Crystal  Space group  Case  Functional  Remark  Result  lab value
tetragonal CdPbO2  P4mm  -  PBE+D3(BJ)  doubtful  c-axis lattice parameter 3.896 Å  -
2H-SiC  P63mc  -1.5% biaxial strain in the (10-10) plane  DFT (PBEsol)  -  c-axis lattice parameter 4.975 Å; crystallographic density D_x 3.296 g/cm^3; average nearest-neighbour interatomic distance 1.868 Å; shortest Si–neighbor distance in the first coordination shell 1.868 Å; longest Si–neighbour distance in the first coordination sphere 1.878 Å; lattice strain perpendicular to the (10-10) planes 0.522 %  unstrained SiC (2H (wurtzite), P63mc): a = 3.08, c = 5.05 Å; unstrained SiC (2H wurtzite, P63mc): density 3.2 g/cm³ (single crystal, X-ray density, X-ray diffraction)
ecandrewsite (ZnTiO3)  -  +2.4% [11-20] uniaxial strain  DFT (PBE)  -  c-axis lattice parameter 14.01 Å; crystallographic density D_x 4.986 g/cm^3; average nearest-neighbour interatomic distance 1.914 Å; shortest Zn–neighbor distance in the first coordination shell 2.026 Å; longest Zn–neighbour distance in the first coordination sphere 2.368 Å; mean lateral strain ε_lat -0.728 %  unstrained ZnTiO3 (R-3): density 5.12 g/cm³ (298 K); unstrained ZnTiO3 (ilmenite, R-3): a = 5.079, c = 13.927 Å
tetragonal MgCu2Se2  P-4m2  +0.5% [100] uniaxial strain  DFT (PBE)  -  c-axis lattice parameter 5.343 Å; crystallographic density D_x 5.065 g/cm^3; average nearest-neighbour interatomic distance 2.546 Å; shortest Se–neighbor distance in the first coordination shell 2.514 Å; longest Se–neighbour distance in the first coordination sphere 2.606 Å; mean lateral strain ε_lat -0.178 %  -
trigonal In2GaN3  P-3m1  under biaxial strain of +1.5% in the (10-10) plane  DFT-LDA  -  c-axis lattice parameter 7.897 Å; crystallographic density D_x 8.256 g/cm^3; average nearest-neighbour interatomic distance 2.181 Å; shortest Ga–neighbor distance in the first coordination shell 2.093 Å; longest Ga–neighbour distance in the first coordination sphere 2.211 Å; lattice strain perpendicular to the (10-10) planes -1.119 %  -
rhombohedral LiSbS2  R-3m  +2% [11-20] uniaxial strain  DFT (PBEsol)  -  c-axis lattice parameter 18.42 Å; crystallographic density D_x 4.010 g/cm^3; average nearest-neighbour interatomic distance 2.674 Å; shortest Sb–neighbor distance in the first coordination shell 2.734 Å; longest Sb–neighbour distance in the first coordination sphere 2.747 Å; mean lateral strain ε_lat -0.520 %  -
tetragonal PbTiO3  P4mm  under biaxial strain of -1.2% in the (100) plane  DFT (PBE)  -  c-axis lattice parameter 4.703 Å; crystallographic density D_x 7.272 g/cm^3; average nearest-neighbour interatomic distance 1.992 Å; shortest Ti–neighbor distance in the first coordination shell 1.750 Å; longest Ti–neighbour distance in the first coordination sphere 1.750 Å; lattice strain perpendicular to the (100) planes 0.900 %  unstrained PbTiO3 (P4mm): density 7.9 g/cm³ (single crystal); unstrained PbTiO3 (tetragonal perovskite, P4mm): a = 3.895, c = 4.146 Å (298 K)
tetragonal PrBi2O4I  P4/mmm  -0.5% [100] uniaxial strain  DFT (PBEsol)  -  c-axis lattice parameter 9.458 Å; crystallographic density D_x 8.416 g/cm^3; average nearest-neighbour interatomic distance 2.441 Å; shortest Bi–neighbor distance in the first coordination shell 2.251 Å; longest Bi–neighbour distance in the first coordination sphere 2.259 Å; mean lateral strain ε_lat 0.186 %  unstrained PrBi2O4I (P4/mmm): a = 3.969, c = 9.619 Å (diffraction)
trigonal SrGaGeH  P3m1  under biaxial strain of -1% in the (10-10) plane  DFT (PBE)  -  c-axis lattice parameter 4.978 Å; crystallographic density D_x 4.924 g/cm^3; average nearest-neighbour interatomic distance 2.151 Å; shortest H–neighbor distance in the first coordination shell 1.798 Å; longest H–neighbour distance in the first coordination sphere 1.798 Å; lattice strain perpendicular to the (10-10) planes 0.466 %  -
ThCr2Si2-type PrCo2Si2  I4/mmm  under biaxial strain of +1.6% in the (001) plane  DFT (PBE)  doubtful: the cells may be in different spin or electronic states, so their differences needn't come from the stated change  c-axis lattice parameter 9.769 Å; crystallographic density D_x 6.652 g/cm^3; lattice strain perpendicular to the (001) planes -2.647 %  -
tetragonal ordered BaHf0.5Zr0.5O3  P4/mmm  +3% [100] uniaxial strain  DFT (PBE)  -  c-axis lattice parameter 4.196 Å; crystallographic density D_x 6.972 g/cm^3; average nearest-neighbour interatomic distance 2.279 Å; shortest O–neighbor distance in the first coordination shell 2.098 Å; longest O–neighbour distance in the first coordination sphere 2.144 Å; mean lateral strain ε_lat -0.692 %  -
tetragonal PbSnO3  P4mm  -  rev-vdW-DF2  doubtful  c-axis lattice parameter 4.155 Å  -